Within EAM (force field), Cu [Fm-3m] (at 3 GPa) is found to have a volume per atom of 11.6 Å³ per atom. Experimentally, Cu (Fm-3m) at ambient pressure has a volume of 11.81 Å³/atom (diffraction).
InB2N2P [P3m1, trigonal] was studied in LAK, where its hole eff. mass (directional harmonic avg.) equals 0.327 m_0.
Within RPBE, MgSnP (magnesium tin phosphide) [P4/nmm, tetragonal] is found to have a density of states within about 0.2 eV of the Fermi energy of 0.184 states/eV per atom.
Within PBEsol, Al2PN [P-4m2, tetragonal] is found to have a G_Hill of 59.20 GPa, a Young's modulus E in the Hill approximation of 153.3 GPa, an elastic constant C11 of 196.8 GPa, an elastic constant C12 of 80.11 GPa, an elastic constant C13 of 102.1 GPa and an elastic constant C33 of 160.1 GPa.